Computed values

When SrCaSn2O6 (P4/mmm) is calculated with evGW0@r²SCAN, the computed E$_g$ is 4.0 eV.

We ran HSE on La4PTe3 (R-3m) and found that its computed E$_g$ is 0.0 eV.

We ran HSE on Bi$_2$Ba$_2$O$_5$ (#14) (uniaxially strained by -0.75% along [010]) and found that its computed E$_g$ is 3.0 eV.

We ran HISS on Ag$_5$Pt$_3$ (#65) and found that its computed E$_g$ is 0.0 eV.

In the lab, PtMn (P4/mmm) shows a band gap of 0 eV (metallic, no gap). When PtMn (P4/mmm) is calculated with GGA-PBEsol, the computed E$_g$ is 0.0 eV.

When HgPdCs$_2$Br$_6$ (#139) is calculated with DD-r²SCANH, the computed E$_g$ is 2.7 eV.

We ran DD-r²SCANH on ZrTiGe2O8 (I-4) and found that its computed E$_g$ is 4.9 eV.

We ran DFT-LDA on Sn6SSeTe4 (P-3m1) and found that its computed E$_g$ is 0.0 eV.

When Cs2CuIrCl6 (Fm-3m) is calculated with HSE, the computed E$_g$ is 2.1 eV.

When NiCo$_3$Ti$_2$SiGe$_3$ (#1) (uniaxially strained by -2% along [100]) is calculated with HSE, the computed E$_g$ is 0.0 eV.

We ran HSE on LiCu$_3$Au$_4$ (#139) and found that its computed E$_g$ is 0.0 eV.

When MoRu4Al3 (P4/mmm) is calculated with DFT-LDA, the computed E$_g$ is 0.0 eV.

We ran SCAN on SnHfSe$_2$Te$_2$ (#6) (biaxially strained by -1% in the (001) plane) and found that its computed E$_g$ is 0.0 eV.

We ran rev-vdW-DF2 on Mg2AsN3 (Cmc21) and found that its computed E$_g$ is 2.8 eV.

When Al$_4$Cu$_2$Ti (#166) is calculated with r²SCAN, the computed E$_g$ is 0.0 eV.

We ran HSE06+D3 on Zr4N4BrClI2 (C2) and found that its computed E$_g$ is 2.8 eV.

When HfZr3Se12 (Cm) (+3% uniaxial strain along [010]) is calculated with r²SCANh, the computed E$_g$ is 1.4 eV.

When AuSe (β, C2/m) is measured, the band gap is 0.7 eV (bulk). When AuSe (#87) is calculated with HSE12s, the computed E$_g$ is 0.0 eV.

We ran PBEsol+D3(BJ) on Ba$_2$SiO$_4$ (#11) (biaxially strained by -1.2% in the (100) plane) and found that its computed E$_g$ is 4.5 eV.

When BeCu2SiS4 (Aem2) is calculated with HSE, the computed E$_g$ is 2.7 eV.

We ran DFT-LDA on Ga$_2$CuPdCa (#119) (external pressure of 5 GPa) and found that its computed E$_g$ is 0.0 eV.

We ran GGA-PBEsol on Zn$_2$Pd$_2$La (#139) and found that its computed E$_g$ is 0.0 eV.

We ran HSE on Ti$_2$Si$_5$C$_7$ (#160) (biaxially strained by -2.25% in the (0001) plane) and found that its computed E$_g$ is 1.5 eV.

When Al$_2$YLaO$_6$ (#44) (external pressure of 3 GPa) is calculated with HSE06@PBE, the computed E$_g$ is 6.0 eV.